Calculated properties

HfNb$_2$GeO$_8$ (Cm) was studied in LDA, where its calculated lowest direct band-gap energy E$_{dir}$ equals 1.704 eV.
Within PBEsol, KLiBi2O6 (R32) (-2% uniaxial strain along [1-100]) is found to have a calculated lowest direct band-gap energy E$_{dir}$ of 0.253 eV.
ordered CdSe$_{0.25}$Te$_{0.75}$ (P3m1) ((0001) plane strained biaxially by +2%) was studied in r²SCAN, where its calculated lowest direct band-gap energy E$_{dir}$ equals 0.850 eV.
Within r²SCAN+rVV10, CuAsN$_2$ (I$\bar{4}$2d) (fixed CuPN$_2$ cell) is found to have a calculated lowest direct band-gap energy E$_{dir}$ of 1.068 eV.
B2NP (R3m) (+1% biaxial strain in the (0001) plane) was studied in HSE06@PBE, where its calculated lowest direct band-gap energy E$_{dir}$ equals 2.243 eV.
Within HSE06, ordered Al$_{0.5}$Ga$_{0.5}$As (Pm) is found to have a calculated lowest direct band-gap energy E$_{dir}$ of 1.809 eV.
In the lab, unstrained LiBaF3 (Pm-3m) shows an optical gap of 10.08 eV (single crystal, VUV absorption edge). Within LDA, LiBaF$_3$ (Pm$\bar{3}$m) (+3% [110]/[001] shear strain) is found to have a calculated lowest direct band-gap energy E$_{dir}$ of 6.516 eV.
Within HSE06@PBE, ZnSiN$_2$ (R3m) (under an applied pressure of 6 GPa) is found to have a calculated lowest direct band-gap energy E$_{dir}$ of 2.359 eV.
SrZrO3 (Pnma) (+2.25% biaxial strain in the (001) plane, other dimensions held) was studied in HSE06@PBE, where its calculated lowest direct band-gap energy E$_{dir}$ equals 5.585 eV.
ordered ScIn$_{0.5}$Ga$_{0.5}$S$_3$ (Cm) was studied in HSE06, where its calculated lowest direct band-gap energy E$_{dir}$ equals 2.737 eV.
Ba3ZrHf2O9 (P4/mmm) was studied in HSE06, where its calculated lowest direct band-gap energy E$_{dir}$ equals 5.116 eV.
In the lab, GeO2 (P3121) shows a band gap of 6.6 eV (hexagonal, quartz type). Within revPBE, α-quartz GeO2 (P3121) is found to have a calculated lowest direct band-gap energy E$_{dir}$ of 3.642 eV.
YLuTa$_2$O$_8$ (C2) (+1% [010] uniaxial strain) was studied in PBE0@PBE, where its calculated lowest direct band-gap energy E$_{dir}$ equals 6.892 eV.
Experimentally, ZrO2 (tetragonal, P42/nmc) has a smallest direct gap of 5.87 eV (film, nanostructure, 5 nm layers in Al2O3 nanolaminate, Al2O3 absorption subtracted, optical transmission and reflection). Within PBEsol, t-ZrO$_2$ (+1.2% [110] uniaxial strain) is found to have a calculated lowest direct band-gap energy E$_{dir}$ of 3.996 eV.
GaB$_4$P$_5$ (Cm) was studied in PBE, where its calculated lowest direct band-gap energy E$_{dir}$ equals 0.623 eV.
InGa$_4$AlP$_6$ (Cm) was studied in PBE, where its calculated lowest direct band-gap energy E$_{dir}$ equals 1.335 eV.
YSc2AlN4 (R3m) was studied in PBE, where its calculated lowest direct band-gap energy E$_{dir}$ equals 1.353 eV.
ordered Hf$_{0.5}$Zr$_{0.5}$O$_2$ (R$\bar{3}$m) was studied in HSE06, where its calculated lowest direct band-gap energy E$_{dir}$ equals 5.271 eV.
Experiment gives KF (rock-salt, Fm-3m) at ambient pressure a band gap of 11.0 eV (approximate). Within r²SCAN, KF (Fm-3m) (at 2.5 GPa) is found to have a calculated lowest direct band-gap energy E$_{dir}$ of 7.250 eV.
Al$_3$SbAs$_2$ (P3m1) (+2.25% [11$\bar{2}$0]/[1$\bar{1}$00] shear strain) was studied in r²SCAN, where its calculated lowest direct band-gap energy E$_{dir}$ equals 1.069 eV.
When WO3 (P21/c) is measured, the smallest direct gap is 3.5 eV (direct optical gap, photoelectrochemical). WO$_3$ (Pm$\bar{3}$m) was studied in PBE0, where its calculated lowest direct band-gap energy E$_{dir}$ equals 3.176 eV.
elpasolite Cs2LiLaBr6 (Fm-3m) was studied in PBEsol, where its calculated lowest direct band-gap energy E$_{dir}$ equals 3.952 eV.
Within PBE, C$_5$SiN$_8$ (I$\bar{4}$) is found to have a calculated lowest direct band-gap energy E$_{dir}$ of 1.179 eV.
HfZrTi2O8 (Pm) was studied in SCAN, where its calculated lowest direct band-gap energy E$_{dir}$ equals 3.340 eV.